* TaWNb in Amm2, on the lattice of TaWMo: r2SCAN DOS near EF (about ±0.2 eV) 0.887 states/eV per atom
* MgCoO2 in Pmn21: r2SCAN+rVV10 (remark: not the ground state) magnetic moment per atom 0.75 μB per atom
* VTaO4 in P-4m2: r2SCAN harmonic mean of the directional hole effective masses 2.817 m_e, largest on-site spin moment 1.864 μB
* NdNiO3 in Pm-3m: SCAN (remark: not the ground state) magnetic moment per atom 0.00 μB per atom
* orthorhombic tridymite (silica) in C2221, -1% axial strain in the [010] direction: non-SCC DFTB (tight binding) volume 13.9 Å3/atom [expt.: unstrained SiO2 (C2221): volume = 15.08 Å³/atom (diffraction)]
* Sr3CoRhO6 in C2/c: PBE+U calculated lowest unoccupied minus highest occupied band energy on the Brillouin-zone sampling grid (can exceed the band gap, 0 if smaller than 0.1 eV) 0.00 eV
* ordered In0.5Ga0.5P0.5Sb0.5 in Pmm2, ε_biax = -0.8% in the (010) plane: PET-MAD-S 1.6 (machine-learned potential) E_strain 1.216 meV/atom, direction-averaged in-plane stress σip (positive for tension) -0.898 GPa
* ScTlS2 in P63/mmc: PBEsol εs 27.6
* ordered Sn0.5Si0.5O2 in P21, ε_biax = +1% in the (010) plane: PBEsol cell length a 5.384 angstrom, b lattice parameter 4.227 angstrom, lattice constant c 7.886 angstrom, ρ 3.901 g/cc, average distance from each atom to its closest neighbor 1.746 angstrom, minimum first-shell coordination distance d_min of Sn 1.937 angstrom
* alpha-aluminum, ε_biax = +1% in the (001) plane: MEAM (force field) volume 16.7 Å3/atom [expt.: unstrained Al (Fm-3m): volume = 16.41 Å³/atom (diffraction)]
* ordered K0.5Li0.5BiO3 in R3: MACE-MPA-0 (machine-learned potential) volume 14.4 Å3/atom
* TiSiO4 (titanium orthosilicate) in F-43m: PBEsol electron band mass 3.64 m_e
* SnGe2N4 in Pm, -2.25% uniaxial strain along [100], other dimensions held: PBE calculated bandgap 0.98 eV
* ordered Sn0.5Ge0.5Sc2Se2Te2, two-dimensional structure: PBEsol calculated lowest direct bandgap 0.171 eV
* ordered In0.5Ga0.5N in Pmc21: HSE06@PBE calculated bandgap 1.58 eV [expt.: In0.5Ga0.5N (alloy, wurtzite, P63mc): band gap = 1.75 eV (film, 295 K, optical absorption)]
* TiTa in Cmmm, +2.4% axial strain in the [100] direction: PBE min. optical phonon freq. at Γ (imag. as negative) -44.38 1/cm